Ti₂Cr₃Pt₃ [Pmmm, no. 47], j: 0.57, double counting: fixed, bands: r2scan, kelvin: 600 by r2SCAN+DMFT at 600 K with J = 0.57 eV and a fixed double counting → magnetic ions' share of the states at the poorer edge of the gap by DMFT, taken as 0 if there is no gap or a wide band sets it 0.00 %
Li2MnV3O8 [R3] by HSE06 → formation energy -2.46 eV/atom
Mn₁₃Ge₂(11̄0) slab [P1̄, no. 2] by r2SCAN → surface energy 1.43 J/m2
CaVSiO₅ [P2₁/c, no. 14] by r2SCAN+U → theoretical band gap 1.17 eV
Hf₅CuSn₃ [P6₃/mcm, no. 193] by PBEsol → net magnetic moment 0.00 μB/atom
Ni₂P₂O₇ [C2/m, no. 12] by r2SCAN+U → volume 10.5 Å³/atom; vs observed: Ni2P2O7 (P21/c): volume 10.42 Å³/atom (diffraction)
LuBi(BO3)2 [R-3], (10-14) surface by r2SCAN → surface energy 0.64 J/m2
ordered K₀.₂₅Na₀.₇₅AlSiO₄ [P2₁, no. 4] by r2SCAN+rVV10 → bulk modulus 53 GPa; vs observed: K0.25Na0.75AlSiO4 (nepheline, hexagonal, P63): bulk modulus 49.3 GPa (298 K, adiabatic, Hill average of single-crystal stiffnesses, ultrasonic pulse)
Cu₂HgGeSeS₃ [Cm, no. 8] by r2SCAN → density 5.78 g/cm³, energy above competing phases 24 meV/atom, cohesive energy 3.30 eV/atom
GeP2S6 [R3] by r2SCAN+rVV10 → bulk modulus 28 GPa
Ni₂Ge(0001) slab [P6₃/mmc, no. 194], NSP calculation by r2SCAN → work function 4.44 eV
Ho₃ScO₆ [Ia3̄, no. 206] by r2SCAN+rVV10 (remark: 4f moments left out) → net magnetic moment 0.00 μB/atom
Gd₃NbO₇ [Cmcm, no. 63] by r2SCAN → density 7.57 g/cm³, energy above competing phases 16 meV/atom, cohesive energy 7.03 eV/atom
GdMg5Sb4 [P-3m1], (10-12) surface by r2SCAN → surface energy 0.47 J/m2
Th2AlSi2 [Immm] by r2SCAN → net magnetic moment 0.00 μB/atom
chalcopyrite AgGaSe₂ [I4̄2d, no. 122] by the RPA on formation and cohesion (on r2SCAN's orbitals) → cohesive energy by the RPA 3.10 eV per atom, formation energy by the RPA -0.549 eV per atom; vs observed: cohesive energy 3.651 eV per atom (mass spectrometry), formation enthalpy -239.4 kJ/mol (298 K, EMF)